1. encounter complex in the gas-phase silyl-transfer reaction between AlF$_3$ and Si$_2$H$_6$ yielding Al(SiH$_3$)F$_2$ and SiH$_3$F, in the singlet electronic state: PBE0-D3(BJ)//ωB97X-D3(BJ) (remark: not checked against measurements) enthalpy at 298 K relative to the separated reactants -40.6 kJ/mol
2. wurtzite AlN doped with Zr (6.25% of cation sites), charge-compensated by cation vacancies (2.08% of cation sites), cell and ions relaxed to zero stress, single Al$_{44}$Zr$_3$N$_{48}$ SQS cell: HSE06 longitudinal sound speed along c at open circuit 10.16 km/s
3. dissociation of adsorbed CF$_4$ into adsorbed CF$_3$ and F on Rh(111): harmonic transition-state theory on optB88-vdW//rev-vdW-DF2 (remark: the same calculation in rev-vdW-DF2 missed its lab check on barriers) log10 of the forward rate constant in s⁻¹ (200 °C) -6.6, log10 of the forward rate constant in s⁻¹ (300 °C) -3.1, log10 of the forward rate constant in s⁻¹ (400 °C) -0.6, log10 of the backward rate constant in s⁻¹ (300 °C, per site at unit coverages) -5.1, log10 of the reaction probability per collision from the gas (300 °C) -15.9
4. amorphous InGaZnO4, O atom (neighbours Ga at 1.91 Å (which has 5 O), In at 2.16 Å (5 O), In at 2.17 Å (5 O), In at 2.22 Å (6 O)), defect-free, quenched sample 4, 1 eV broadening, energy scale calibrated to ZnO's measured peak: r2SCAN with half a core hole (remark: not checked against measurements; a learned potential made the glass) peak cross-section of the O K-edge absorption (1st of 4 peaks) 1.16 Mb, peak cross-section of the O K-edge absorption (2nd of 4 peaks) 1.02 Mb, peak cross-section of the O K-edge absorption (3rd of 4 peaks) 0.64 Mb, peak cross-section of the O K-edge absorption (4th of 4 peaks) 0.46 Mb
5. gas-phase proton-transfer reaction TiBr$_4$ + CH$_3$OH → Ti(CH$_3$O)Br$_3$ + HBr: ωB97X-D3(BJ) activation entropy at 298 K and 1 bar (from separated reactants, singlet path) -146.2 J/(mol K), zero-point contribution to the activation enthalpy (from separated reactants, singlet path) -11.7 kJ/mol
6. interstitial H in amorphous In-Ga-Zn oxide (In:Ga:Zn = 1:3:2), 168-atom sample no. 3: HSE06 + transition-state theory with r2SCAN prefactors (remark: a learned potential made the glass; the activation energy is too high, to judge by measurements) log10 of the defect's diffusivity in cm²/s (charge +1, at 100 °C) -24.4, log10 of the defect's diffusivity in cm²/s (charge +1, at 200 °C) -19.6, log10 of the defect's diffusivity in cm²/s (charge +1, at 300 °C) -16.4, log10 of the defect's diffusivity in cm²/s (charge +1, at 400 °C) -14.2
7. the reaction SiCl3N(CH3)2* → N(CH3)2* + SiCl3* on Si-terminated Mo5Si3(110): r2SCAN+rVV10//rev-vdW-DF2 (remark: the same calculation in rev-vdW-DF2 missed its lab check; only an estimate, as no saddle converged; further bonds break past the saddle) activation barrier from the adsorbed reactant 0.57 eV, energy of the transition state relative to the gas-phase reactant -0.05 eV
8. dissociation of adsorbed C$_2$H$_5$ into adsorbed CH$_3$CH and H on Pt(111): harmonic transition-state theory on RPBE//rev-vdW-DF2 log10 of the forward rate constant in s⁻¹ (200 °C) 4.4, log10 of the forward rate constant in s⁻¹ (300 °C) 5.8, log10 of the forward rate constant in s⁻¹ (400 °C) 6.8, log10 of the backward rate constant in s⁻¹ (300 °C, per site at unit coverages) 6.7
9. amorphous Al2O3 on amorphous InGaZn4O7, Al atom (bonded to 5 O at 1.74 to 2.09 Å; 5.4 Å into the amorphous Al2O3 from the interface) in a stack: PBEsol ΔSCF on HSE06 geometries (remark: atoms' shifts narrowly missed their lab check; one small model of the interface; the frozen core made Al's shifts 12% off in test molecules) core-level Al 2p binding-energy shift (relative to the mean line inside the amorphous Al2O3) -0.02 eV, initial-state part of the Al 2p shift (relative to the mean line inside the amorphous Al2O3) 0.05 eV, final-state (screening) part of the Al 2p shift (relative to the mean line inside the amorphous Al2O3) -0.07 eV
10. silicon-I, nearest-neighbor H$_\text{i}$–O$_\text{i}$ pair, charge +1, Cs symmetry, atom: the defect's O, with 2 Si as neighbours: r2SCAN on-site force constant (stiffest axis, with all other atoms held) 52.3 eV/Å², on-site force constant (middle axis, with all other atoms held) 7.98 eV/Å², on-site force constant (softest axis, with all other atoms held) 2.16 eV/Å²
11. reaction Ru(chd)* + O* → Ru(cyclo[CH2CHCHCHCHCH])* + OH* on Ru(10-15), chd: 1,3-cyclohexadiene: harmonic transition-state theory on optB88-vdW//rev-vdW-DF2 (remark: the same calculation in rev-vdW-DF2 missed its lab check on barriers; the barrier may be far too high, as the path may not begin at the reactant's lowest pose) log10 of the forward rate constant in s⁻¹ (200 °C, per site at unit coverages) -0.7, log10 of the forward rate constant in s⁻¹ (300 °C, per site at unit coverages) 1.6, log10 of the forward rate constant in s⁻¹ (400 °C, per site at unit coverages) 3.3, log10 of the backward rate constant in s⁻¹ (300 °C, per site at unit coverages) 0.9
12. amorphous Ga$_2$O$_3$ (a-Ga$_2$O$_3$), O atom (bonded to 4 Ga; 3.31 Å from the defect) at interstitial H (charge -1; as H on metal; nearest metals Ga at 1.6 Å, Ga at 2.8 Å, Ga at 2.9 Å, Ga at 3.0 Å and Ga at 3.2 Å): r2SCAN (remark: such values missed their lab check; a learned potential made the glass; usually not the lowest form at this charge) quadrupole coupling C_Q of ¹⁷O 2.72 MHz, field-gradient asymmetry η 0.69
13. w-ZnO:Mg with Mg at 66.7% of cation sites, cell and ions relaxed to zero stress, single Mg$_{32}$Zn$_{16}$O$_{48}$ SQS cell: r2SCAN (remark: not checked against measurements) longitudinal sound speed along c at open circuit 7.36 km/s
14. gas-phase reaction BCl2(OEt) → BHCl2 + MeCHO: ωB97M(2)//PBE0-D3(BJ) (remark: not checked against measurements) activation enthalpy at 298 K (one step) 239.5 kJ/mol
15. Nb3Te (Pm-3n): r2SCAN lattice constant a 5.269 Å; vs expt.: a = 5.261 Å
16. tetragonal (P42/nmc) Hf0.5Zr0.5O2 with In on 18.8% of the cation sites and compensating vacancies on 4.69% of the O sites, stress-free, one quasi-random Hf13Zr13In6O61 cell: r2SCAN (remark: the same calculation in r2SCAN+rVV10 missed its lab check; the tetragonal cell is distorted, and is tetragonal only on average; nearer to cubic than to tetragonal) mean static permittivity (at fixed strain) 28.2, lowest principal static permittivity (at fixed strain) 24.0, middle principal static permittivity (at fixed strain) 28.8, highest principal static permittivity (at fixed strain) 31.8
17. bare TiN(100), reaction [C6H13S]* + MoCl5 → Cl* + [C6H13S]MoCl4 at a full inhibitor layer of hexanethiol (bound by HexSH → C6H13S* + ½ H2; 5.6 per nm²), 1.78 nm² cell: rev-vdW-DF2//r2SCAN+rVV10 (remark: not checked against measurements; a higher saddle may lie on the way; from a constrained structure, not a true saddle; the adsorbed precursor is ionized, so this holds only at about one per cell) activation barrier (from the adsorbed state) 2.77 eV
18. NH$_2$/NH-terminated β-Si$_3$N$_4$(0001) with 6.0 NH$_2$ nm⁻² and 6.0 NH nm⁻², surface N atom (bonded to 3 Si, and to Hf of the adsorbate; 1.2 Å below the adsorbate-free surface's top heavy atom) beside the adsorbed product of the step N-Hf(NH2)(NMe2)2* + NH3 → N-Hf(NH2)2(NMe2)* + HNMe2 (earlier: Hf(NMe2)4 binds at N-H and loses NMe2 as HNMe2, then NH3 replaces the grafted group's NMe2 with NH2, releasing HNMe2), adsorption density 0.67 nm⁻²: PBEsol ΔSCF on r2SCAN+rVV10 geometries (remark: its lab check passed, but had no case like this; the product may have lower forms) core-level N 1s binding energy (from the vacuum level of the adsorbate-free surface, calibrated to one measured line) 400.81 eV, core-level N 1s binding-energy shift (relative to the substrate's own line) 0.26 eV
19. two-atom system of uncharged Cd and Re in free space, lowest electronic state found, relative to the separated-atom limit: scalar-relativistic r2SCAN (remark: not checked against measurements; lacks spin-orbit coupling, which matters here) interaction energy (1.1 Å apart) 170.8 eV, interaction energy (1.2 Å apart) 111.4 eV, interaction energy (1.3 Å apart) 73.79 eV, interaction energy (1.4 Å apart) 49.66 eV, interaction energy (1.5 Å apart) 33.51 eV, interaction energy (1.6 Å apart) 22.62 eV
20. gas-phase reaction GeMe(NMe2)3 → GeMe(NMe2)2 + NMe2: ωB97M-V//PBE0-D3(BJ) (remark: not checked against measurements) bond dissociation enthalpy at 298 K 309.5 kJ/mol, Gibbs energy of reaction at 298 K and 1 bar 248 kJ/mol, Gibbs energy of reaction at 500 K and 1 bar 206 kJ/mol, Gibbs energy of reaction at 700 K and 1 bar 163 kJ/mol
21. gas-phase dissociative ionization e⁻ + InMe2(CF3) → InMe2 + CF3⁺ + 2 e⁻: PBE0-D3(BJ)//ωB97X-D3(BJ) (remark: not checked against measurements) thermochemical threshold energy at 0 K 11.71 eV
22. Si$_{0.5}$Ge$_{0.5}$(100)-(2×1), with one Cl on each dimer atom, etch step (*Si)GeCl3 + HCl(g) → *SiH + GeCl4(g) (HCl breaking the last Ge-Si back bond; once the site has reacted with 2 Cl2), Ge site, starting bonds (Å): Cl 2.17, Cl 2.17, Cl 2.17, Si 2.52, cell 1.22 nm²: RPBE//r2SCAN+rVV10 (remark: not checked against measurements; includes the strain of a crowded layer; one random arrangement of the alloy) adsorption energy before reaction (negative if bound) 0.04 eV, reaction energy (from the separated reactants to the separated products) -3.26 eV, reaction energy (from the separated reactants to the adsorbed products, before desorption) -3.03 eV, desorption energy of the gaseous product -0.23 eV
23. Si–O scission in SiO$_2$ by F⁻(aq) with NH$_4$⁺(aq) (cluster model: Si(OH)F$_2$-OSiH$_3$), explicit solvation by 3 extra waters, 1 molar etchant in preassociated form, associative channel: LC-ωPBE-D3(BJ)/SMD//B3LYP-D4 (remark: this method missed its lab check; the change with temperature is unreliable) log10 of the Eyring rate per bond in s⁻¹ (80 °C, 1 mol/L of preassociated etchant) 4.2
24. amorphous In-Ga-Zn oxide (In:Ga:Zn = 3:1:2), In atom (bonded to 6 O; 2.77 Å from the defect) at interstitial H (charge -1; as a hydroxyl; nearest metals In at 2.7 Å, In at 2.8 Å, In at 2.8 Å, Ga at 2.9 Å and Zn at 3.3 Å): r2SCAN (remark: not checked against measurements; a learned potential made the glass; it may ionize in a larger cell; metals trap two of the electrons, and in HSE06 such forms are almost never as stable as charge +1; without the cell's charged background, about 0.2 eV higher per unit of positive charge; with the core hole its sign may differ) initial-state In 1s binding-energy shift (relative to its element's mean in the defect-free film) -0.05 eV, initial-state In 1s binding-energy shift (relative to the same atom without the defect) 0.16 eV